1. GaPtW₄S₈ [F-43m]: HSE12s atomic volume 17.9 A^3/atom
2. GaZn₂Pd₄Mg [Amm2]: PET-OMat-S (machine-learned potential) atomic volume 14.9 A^3/atom
3. Mg₄Hg₃CdS₂Se₆ [Cm], -2% uniaxial strain along [010]: PET-MAD-S 1.6 (machine-learned potential) atomic volume 26.9 A^3/atom
4. IrSr₃O₆ [Fm-3m]: r²SCAN atomic volume 15.3 A^3/atom
5. C₂H₄Bi₄ [Cc]: PBEsol+D3 atomic volume 19.5 A^3/atom
6. ReCaF₆ [R-3], -2.4% uniaxial strain along [0001]: PBEsol (remark: doubtful: the cell may not be fully relaxed) atomic volume 17.5 A^3/atom
7. MoTaSSe₃ [P-3m1], at 8 GPa: HSE06+D3(BJ) atomic volume 17.4 A^3/atom
8. SnAg₂Mn [Fm-3m]: r²SCAN atomic volume 18.5 A^3/atom
9. Ge₆Se₅Te [C2/m], at 0.5 GPa: r²SCAN atomic volume 23.4 A^3/atom
10. CrTiNbN3 [I4mm]: r²SCAN (remark: not the ground state; doubtful) atomic volume 9.8 A^3/atom
11. La₄GeZrO₁₀ [Amm2]: MACE-MPA-0 (machine-learned potential) atomic volume 17.3 A^3/atom
12. Zr2Ti2Si3GeTe4 [Cc]: PBEsol atomic volume 19.9 A^3/atom
13. AuNb₂C [P6₃/mmc], +1% biaxial strain in the (11-20) plane: PBEsol atomic volume 14.8 A^3/atom
14. MnVBaP₂ [F222]: PBEsol (remark: not the ground state) atomic volume 18.5 A^3/atom
15. CaTl2Se2O8 [R-3m]: r²SCAN atomic volume 15.9 A^3/atom
16. Rb2AgLuF6 [Fm-3m]: SCAN+rVV10 atomic volume 18.0 A^3/atom
17. CdCaAs [C2/m]: PBEsol atomic volume 24.9 A^3/atom
18. Cu₂NiTi [F-43m]: MACE-MPA-0 (machine-learned potential) atomic volume 12.6 A^3/atom
19. Sn₂Pb₅Se₇ [Immm], Immm order with 29% unlike pairs: GFN1-xTB (tight binding) atomic volume 24.9 A^3/atom
20. AlInS2 [R-3m]: SCAN+rVV10 atomic volume 20.1 A^3/atom
21. CaLi₂AsP [I4mm]: r²SCAN atomic volume 18.0 A^3/atom
22. B20 CoSi, +3% biaxial strain in the (110) plane: N12 atomic volume 11.2 A^3/atom
23. SeO₃ [P-42₁c], at 2 GPa: PET-MAD-S 1.6+D3(BJ) (machine-learned potential) atomic volume 13.5 A^3/atom [expt.: SeO3 (P-421c) at ambient pressure: volume = 15.32 Å³/atom (diffraction)]
24. Pd₃NbTa [P4mm]: r²SCAN atomic volume 16.1 A^3/atom
25. CuIrMoW [Pmm2], +2% uniaxial strain along [010]: r²SCAN atomic volume 14.5 A^3/atom
26. CoNbNO [P4/nmm]: HSE06 atomic volume 9.1 A^3/atom
27. B2 AlTi: AM05 atomic volume 15.7 A^3/atom
28. LaKO₂ [P6₃/mmc]: PBEsol atomic volume 18.2 A^3/atom [expt.: LaKO2 (R-3m): volume = 18.49 Å³/atom (diffraction)]
29. GaMg [C2/m], +0.8% uniaxial strain along [001]: PET-MAD-S 1.6 (machine-learned potential) atomic volume 19.0 A^3/atom [expt.: unstrained GaMg (I41/a): volume = 19.16 Å³/atom (diffraction)]
30. SnGe3Te4 [Pmmm]: PET-MAD-S 1.6 (machine-learned potential) atomic volume 28.1 A^3/atom
31. Sn₃GeSi₂ [C222₁]: PBEsol (remark: doubtful: it relaxed to a cell whose proportions differ from the given one's by over 8%) atomic volume 27.4 A^3/atom
32. PtSnSe₄ [C2/m]: vdW-DF2 atomic volume 27.6 A^3/atom